DFT results

Crystal; Symmetry; System; Method; Result; expt.
titanium monoselenide; P6₃/mmc, no. 194; -; GGA-PBEsol; total magnetic moment per atom 0.00 μB/atom; -
K1 S6 Ta3; P6̄2m, no. 189; -; vdW-DF-cx; total magnetic moment per atom 0.00 μB/atom; -
As2 Cs1 Ir1 Ru1; I4̄m2, no. 119; -; phonons alone in PBEsol, at 300 K; electronic mean free path ℓ at T = 300 K 14.5 nm; -
calcium monofluoride; P4/nmm, no. 129; -; r²SCAN; formation energy per atom -3.15 eV per atom; -
weberite-type Ho₃TaO₇; -; -; r²SCAN, of the electrons alone, at long wavelengths; "index of refraction 2.052; n_max − n_min 0.045"; -
BaCo2O4; P21/m; temperature: 300; Boltzmann equation in PET-OMat, on a structure that the potential relaxed and DFT didn't; "proportion of lattice thermal conductivity due to interband phonon tunnelling at 300 K (Boltzmann transport, machine-learned interatomic potential) 3 %; fraction of the scattering of heat-carrying phonons arising from four-phonon (4ph) processes at 300 K in a Boltzmann transport calculation with a machine learning interatomic potential (MLIP) 3 %; phonon mean free path at which the normalized cumulative κL reaches 0.5 (BTE with an MLFF, T = 300 K) 19.0 nm"; -
Al1 Be3 Pd4; Im3̄m, no. 229; -; r²SCAN; V/N 12.1 Å3/atom; -
Na3PO3S; R3c; -; r²SCAN, static, by perturbation theory; "static powder SHG coefficient 1.43 pm/V; maximum static SHG coefficient for parallel polarizations 1.60 pm/V"; -
Li2 Sn1; I4/mmm, no. 139; -; r²SCAN; total magnetic moment per atom 0.00 μB/atom; -
ordered MnSe₀.₂₅S₀.₇₅; P4/mmm, no. 123; -; r²SCAN+rVV10; V/N 17.7 Å3/atom; -
F6 Hg3 Po1; P1, no. 1; -; rev-vdW-DF2; crystallographic density Dx 7.53 g/cm³; -
rock-salt nickel oxide; -; -; harmonic phonons (r²SCAN+U, with PBEsol+U's Born charges); "lowest q = 0 optical phonon wavenumber at the r2SCAN+U level (negative for an unstable mode) 380 cm^-1; ω_max(Γ) (r2SCAN+U, no LO-TO splitting) 395 cm^-1; min ωph(q) over cell-doubling q (r2SCAN+U, < 0 if imaginary) 182 cm^-1; wavenumber of the largest imaginary mode at the r²SCAN+U level (written as negative, 0 if absent) 0 cm^-1; maximum phonon frequency (r2SCAN+U) 577 cm^-1; centroid of the r2SCAN+U phonon DOS 325 cm^-1"; highest zone-centre phonon = 399 cm⁻¹ (at room temperature, by infrared reflectivity, on a single crystal)